First-principles data

PbPuO5 [C2/c] by r2SCAN meta-GGA -> volume 17.4 Å3/atom
LiVO2F2 [P21/m] by r2SCAN meta-GGA -> volume 10.9 Å3/atom
Cs<sub>2</sub>TlYCl<sub>6</sub> [P2<sub>1</sub>/c, No. 14] by r2SCAN+rVV10 -> volume 34.5 Å3/atom
PoF<sub>4</sub> [I4<sub>1</sub>/amd, No. 141] by r2SCAN meta-GGA -> volume 14.2 Å3/atom
Ba<sub>2</sub>Pd<sub>4</sub>Si<sub>3</sub> [Cmce, No. 64] by r2SCAN meta-GGA -> volume 20.1 Å3/atom
Ag2Au3Zn2 [C2/m] by r2SCAN meta-GGA -> volume 16.5 Å3/atom
K<sub>4</sub>La<sub>3</sub>YTe<sub>8</sub> [R-3m, No. 166] by r2SCAN+rVV10 -> volume 37.5 Å3/atom
Ta<sub>2</sub>VTe<sub>6</sub> [C2/m, No. 12] by r2SCAN+rVV10 -> volume 28.0 Å3/atom
Sc<sub>4</sub>Hf [Cmmm, No. 65] by r2SCAN meta-GGA -> volume 24.0 Å3/atom
SrCo<sub>12</sub>B<sub>6</sub> [R-3m, No. 166] by r2SCAN meta-GGA -> volume 10.0 Å3/atom
Ag<sub>2</sub>Au<sub>5</sub> [C2/c, No. 15] by r2SCAN meta-GGA -> volume 17.5 Å3/atom
ZrFeSb [P6<sub>3</sub>mc, No. 186] by r2SCAN meta-GGA -> volume 18.9 Å3/atom
La<sub>2</sub>MgSn<sub>2</sub> [P4/mbm, No. 127] by r2SCAN meta-GGA -> volume 30.4 Å3/atom
CoFeAlO<sub>4</sub> [P4<sub>1</sub>22, No. 91] by r2SCAN+U -> volume 10.1 Å3/atom
BaLaAs<sub>2</sub>S<sub>6</sub> [P2<sub>1</sub>/c, No. 14] by r2SCAN+rVV10 -> volume 24.6 Å3/atom
CuH<sub>10</sub>C<sub>10</sub>P<sub>2</sub>O<sub>2</sub>I [C2, No. 5] by r2SCAN+rVV10 -> volume 12.1 Å3/atom; vs experiment: volume = 12.50 Å³/atom (103 K, diffraction)
ErU<sub>2</sub>O<sub>2</sub>S<sub>3</sub> [I4/mmm, No. 139] by r2SCAN meta-GGA -> volume 19.3 Å3/atom
LaScGe<sub>3</sub> [P6<sub>3</sub>/mmc, No. 194] by r2SCAN meta-GGA -> volume 22.3 Å3/atom
Li<sub>7</sub>PuO<sub>6</sub> [R3, No. 146] by r2SCAN meta-GGA -> volume 10.0 Å3/atom
K<sub>2</sub>NaMnF<sub>6</sub> [I4/mmm, No. 139] by r2SCAN+U -> volume 14.2 Å3/atom
KLa<sub>2</sub>GaO<sub>5</sub> [I4/mcm, No. 140] by r2SCAN meta-GGA -> volume 15.2 Å3/atom
Tl<sub>3</sub>PaV<sub>2</sub>Se<sub>6</sub> [C2/m, No. 12] by r2SCAN+rVV10 -> volume 25.2 Å3/atom
BiIn2IrO8 [Cmmm] by r2SCAN meta-GGA -> volume 12.7 Å3/atom
Nb<sub>2</sub>NiPd [P4/mmm, No. 123] by r2SCAN meta-GGA -> volume 15.1 Å3/atom